* rutile MoO2 [P42/mnm], started as rutile: PBE magnetic moment 0.7 Bohr magnetons per atom
* MoGeSi [I4mm]: PBEsol ΔE_f -0.4 eV per atom
* RbNbF3 [Pm-3m], at 8 GPa: PBE unit-cell edge length a 4.236 Å, mass density 5.144 g/cm3, average nearest-neighbour interatomic distance 2.293 Å, shortest F nearest-neighbour distance 2.118 Å, maximum distance from F to its first-shell neighbors 2.118 Å, ΔV/V -8.757 %
* Re2Cr [P-3m1]: PBE mass density 16.67 g/cm3, average nearest-neighbour interatomic distance 2.656 Å, unit-cell edge length a 2.726 Å, cell parameter along the c axis 6.569 Å, avg. NN distance at the Re site (12 neighbors) 2.722 Å
* SrBaTi2O6 [P4/mmm], +2% biaxial strain in the (001) plane: r²SCAN+D3(BJ) atomic volume 13 Å^3/atom
* CdZnSe2 [R3m], +4.5% biaxial strain in the (0001) plane: PBEsol unit-cell edge length a 4.320 Å, cell parameter along the c axis 19.78 Å, mass density 5.232 g/cm3, average nearest-neighbour interatomic distance 2.523 Å, shortest Zn nearest-neighbour distance 2.438 Å, maximum distance from Zn to its first-shell neighbors 2.575 Å
* α-quartz SiO2 [P3221]: revTPSS atomic volume 13 Å^3/atom [observed: volume = 12.58 Å³/atom (diffraction)]
* Fe2CoNi5 [P4/mmm]: EAM (force field) (remark: without LO-TO splitting) top zone-centre optical mode 311 cm⁻¹
* Y3InC [Pm-3m], +2.4% biaxial strain in the (110) plane: PBEsol atomic volume 24 Å^3/atom
* Sr2BiNbO6 [Amm2]: PBEsol (remark: doubtful) conduction-band effective mass 2.83 m_0
* Be3Zn3S4Se2 [Cm], -0.5% uniaxial strain along [001]: GLLB-SC calculated band gap 4.5 eV
* D022 TaAl3 [I4/mmm], +1% uniaxial strain along [001]: vdW-DF-C09 atomic volume 16 Å^3/atom [observed: unstrained TaAl3 (I4/mmm): volume = 15.75 Å³/atom (293 K, diffraction)]
* CoPt2Ni3Si6 [P4mm]: PBEsol calculated band gap 0.0 eV
* ZrWN2 [P-6m2], +3% uniaxial strain along [0001], other dimensions held: PBEsol electronic DOS in a window of about ±0.2 eV centered on the Fermi energy 0.154 states/eV per atom, average Fermi velocity 3.012 10⁵ m/s, E_strain 14.47 meV/atom, applied uniaxial stress (σ > 0 for tension) 14.17 GPa
* Sc2SeTe2, sheet: PBEsol average nearest-neighbour interatomic distance 2.809 Å, thickness excluding van der Waals radii 6.619 Å, unit-cell edge length a 3.950 Å, avg. NN distance at the Sc site (6 neighbors) 2.817 Å
* CaGe2 [P6/mmm], on the lattice of EuGe2: LDA average nearest-neighbour interatomic distance 2.710 Å, avg. NN distance at the Ca site (12 neighbors) 3.187 Å
* Ba3Al2Sn2 [Immm], +1.6% biaxial strain in the (001) plane: r2SCAN calculated band gap 0.0 eV
* ScGe2SbTe5 [P3m1], -2.4% biaxial strain in the (0001) plane, other dimensions held: B3LYP (remark: doubtful: the step to a band edge, which was taken from another method's bands, may not hold here) calculated band gap 1.1 eV
* ZrNBr, two-dimensional (2D) nanosheet, +2% biaxial strain in its plane: LDA (remark: without LO-TO splitting) top zone-centre optical mode 616 cm⁻¹
* ordered Sc0.5In0.5N [R-3m]: PET-MAD-S 1.6+D3(BJ) (machine-learned potential) atomic volume 12 Å^3/atom
* cubic WO3, +1.5% biaxial strain in the (001) plane, other dimensions held: PET-OMat-S (machine-learned potential) E_strain 11.99 meV/atom, average in-plane stress (σ_xx + σ_yy)/2 (tensile > 0) 8.643 GPa
* TiZr2TaSe8 [C2/m], +1.5% biaxial strain in the (100) plane, other dimensions held: GFN1-xTB (tight binding) (remark: doubtful: it relaxed to a cell whose proportions differ from the given one's by over 8%) electronic DOS in a window of about ±0.4 eV centered on the Fermi energy 0.758 states/eV per atom, E_strain 3.561 meV/atom, average in-plane stress (σ_xx + σ_yy)/2 (tensile > 0) 1.652 GPa
* ZrTiGe2Si2 [P2], -0.5% biaxial strain in the (001) plane: r2SCAN unit-cell edge length a 5.022 Å, lattice parameter b 8.614 Å, cell parameter along the c axis 5.112 Å, mass density 5.868 g/cm3, average nearest-neighbour interatomic distance 2.640 Å, shortest Zr nearest-neighbour distance 2.674 Å
* InAl2BP4 [R3m], on the lattice of InAl2BAs4: LDA calculated minimum vertical band gap 0.200 eV